{"compound": "Li4CdN2", "space_group": "C2/m", "method": "PBE0-1/3", "calculated E_gap [eV]": 2.72}
{"compound": "alpha-SrSiO3", "space_group": "C2/c", "system": "-0.5% biaxial strain in the (010) plane", "method": "PBE0", "calculated E_gap [eV]": 7.17}
{"compound": "ZnCdMg2Te4", "space_group": "Cm", "system": "-1% uniaxial strain along [001]", "method": "hybrid DFT (HSE06)", "calculated E_gap [eV]": 2.30}
{"compound": "FeB", "space_group": "P-6m2", "system": "+0.75% uniaxial strain along [1-100]", "lab value": "unstrained FeB (Pnma): band gap = 0 eV (a metal, no gap)", "method": "DFT (r2SCAN)", "calculated E_gap [eV]": 0.00}
{"compound": "IrCaO3", "space_group": "P6322", "system": "+1% biaxial strain in the (0001) plane", "lab value": "unstrained IrCaO3 (post-perovskite, Cmcm): band gap = 0.34 eV (resistivity)", "method": "DFT (PBEsol)", "calculated E_gap [eV]": 0.00}
{"compound": "Ni2GeS4", "space_group": "Fd-3m", "system": "+3% biaxial strain in the (001) plane, other dimensions held", "method": "hybrid DFT (HSE06)", "calculated E_gap [eV]": 0.00}
{"compound": "C6H16O4P2", "space_group": "P-1", "method": "HSE06+D3(BJ)", "calculated E_gap [eV]": 4.76}
{"compound": "HfCs2F4Br2", "space_group": "C2/m", "method": "DD-RSH-CAM", "calculated E_gap [eV]": 8.51}
{"compound": "CuPdRh6", "space_group": "C2/m", "method": "HISS", "calculated E_gap [eV]": 0.00}
{"compound": "Sn5Se2Te3", "space_group": "Immm", "method": "DFT (r2SCAN)", "calculated E_gap [eV]": 0.00}
{"compound": "Al2NiPt", "space_group": "Fm-3m", "method": "HSE03", "calculated E_gap [eV]": 0.00}
{"compound": "Cu3Ag5", "space_group": "P2/m", "system": "+1.6% biaxial strain in the (001) plane, other dimensions held", "method": "DFT (PBEsol)", "calculated E_gap [eV]": 0.00}